First-principles data

[DFT-r2SCAN] 2H-SiC [P63mc], +1.5% biaxial strain in the (0001) plane, other dimensions held: lowest optical phonon at the zone centre (negative if imaginary) = 270.0 cm⁻¹
[PBE+D3(BJ)] ClFK₂ [P4/mmm]: volume = 26.3 Å³/atom
[rigid-ion Morse (force field)] rutile-type O₂Si, pressure: 8 GPa (remark: doubtful: it includes the strain energy of another functional's geometry): enthalpy relative to the Ibam structure = -594.8 meV/atom
[rVV10] S₂Se₂SnTi [P3m1], +0.5% isotropic strain within the (0001) plane: energy relative to the unstrained cell = 0.481 meV/atom, mean in-plane stress, positive in tension = 0.655 GPa
[MACE-MPA-0 (machine-learned potential)] ε-FeSi [P2₁3], ε_biax = +1% in the (111) plane, all other strains zero: energy relative to the unstrained cell = 2.894 meV/atom, mean in-plane stress, positive in tension = 4.213 GPa
[r2SCAN+rVV10] C₂Ge₂NbSi₃ [P3m1] (remark: doubtful: it includes the strain energy of another functional's geometry): formation energy = 0.21 eV/atom
[SCAN] PZnZr [P-62m], +2.4% strain applied along the [0001] axis: density of states within about 0.2 eV of the Fermi level = 0.515 states/eV per atom
[DFT-PBEsol] siderite (CFeO₃) (remark: not the ground state): density = 4.077 g/cm³, mean distance to the nearest neighbour = 1.457 Å, lattice constant a = 4.671 Å, lattice constant c = 14.99 Å, mean distance from the Fe site to its 6 nearest neighbours = 2.113 Å; vs measured: density 3.944 g/cm³, a = 4.691, c = 15.369 Å (rhombohedral siderite I (calcite type), powder, 300 K, hexagonal setting, synchrotron X-ray diffraction)
[HSE06@PBE] AlGa3P4 [P-43m], -1.5% biaxial strain in the (001) plane: calculated band gap = 2.10 eV
[PET-OMat-S+D3(BJ) (machine-learned potential)] As₄Li₇Nb [C2/c]: lowest optical phonon at the zone centre (negative if imaginary) = 67.15 cm⁻¹
[DFT-PBEsol] As₂S₃, 2D sheet, in-plane uniaxial ε = +2%, ⊥ shortest lattice translation, other dimensions kept constant: lowest optical phonon at the zone centre (negative if imaginary) = 36.42 cm⁻¹
[DFT-PBE] GeInSbSe₄, 2D sheet: electron affinity = 4.89 eV
[PET-OMAD-S (machine-learned potential)] BaCd₂Sb₂ [P-3m1]: volume = 31.4 Å³/atom
[PET-OMAD-S (machine-learned potential)] TiW [Cmmm], +3% isotropic strain within the (010) plane: lowest optical phonon at the zone centre (negative if imaginary) = 120.0 cm⁻¹
[DFT-PBE] Si₄Ti₃Zr [Cc]: formation energy = -0.79 eV/atom
[DFT-PBE] Cd3BeSe3Te [P3m1]: mean electron effective mass = 0.10 m_e
[DFT-r2SCAN] aurostibite (AuSb₂): volume = 25.5 Å³/atom; vs measured: volume 24.60 Å³/atom (diffraction)
[SevenNet-0 (machine-learned potential)] ClCsKNO₈ [I-4m2]: formation energy = -0.51 eV/atom
[DFT-PBEsol] Au₂Ti [I4/mmm]: density of states within about 0.2 eV of the Fermi level = 0.607 states/eV per atom, mean Fermi velocity = 2.049 10⁵ m/s, spin polarisation near the Fermi level = 31.93 %, largest spin moment on one atom = 0.227 μB, Drude plasma energy (mean over directions) = 2.274 eV, Drude plasma energy (in the basal plane) = 2.482 eV
[DFT-PBEsol] In₂O₅P [P-1], -1% isotropic strain within the (001) plane: mean electron effective mass = 0.62 m_e
[SevenNet-l3i5 (machine-learned potential)] GeHf₂O₈Si [Cmm2] (remark: without LO-TO splitting): highest zone-center phonon frequency = 824 cm-1
[DFT (LDA)] HfO₈Ti₂Zr [P2] (remark: doubtful: it includes the strain energy of another functional's geometry): formation energy = -3.62 eV/atom
[DFT-PBE] Sb₃ScSe₂Te₄, 2D sheet, uniaxial strain of +2.4% in the sheet plane, transverse to the shortest primitive vector (remark: doubtful): ionization energy = 4.90 eV
[PBE+U] BaTb2Mn2O7 [C2/m]: volume = 13.1 Å³/atom; vs measured: volume 12.66 Å³/atom (diffraction)
[DFT-PBE] Pb₂W [P6₂22]: density = 14.54 g/cm³, mean distance to the nearest neighbour = 2.994 Å, lattice constant a = 5.570 Å, lattice constant c = 7.627 Å, mean distance from the Pb site to its 10 nearest neighbours = 3.136 Å
[PET-OMat-S+D3(BJ) (machine-learned potential)] Ge₅Sn₃ [P3m1], -1% strain applied along the [1-100] axis: energy relative to the unstrained cell = 0.680 meV/atom, uniaxial stress, positive in tension = -0.778 GPa
[DFT-PBEsol] Co₂Si [P6₃/mmc]: volume = 10.3 Å³/atom; vs measured: Co2Si (Pnma): volume 10.89 Å³/atom (diffraction)
[DFT (LDA)] BiSbSTe2 [R3m], +2.4% biaxial strain in the (0001) plane, other dimensions held: mean electron effective mass = 0.33 m_e
[DFT-r2SCAN] O₆PbSrZr₂ [Cmmm]: hole mass (harmonic mean over directions) = 0.552 m_e
[SevenNet-0+D3(BJ) (machine-learned potential)] LaLi₆Sb₄Y [P2/m]: shear modulus (Hill average) = 21.18 GPa, Young's modulus (Hill average) = 55.67 GPa
[HSE06@PBE] Ba₂O₆SnZr [Fm-3m]: calculated band gap = 5.57 eV; vs measured: BaZr0.5Sn0.5O3 (alloy, Pm-3m): band gap 4.2 eV (UV-vis diffuse reflectance at room temperature)
[MACE-MPA-0 (machine-learned potential)] ZrTi7N8 [P2/m] (remark: without LO-TO splitting): highest zone-center phonon frequency = 591 cm-1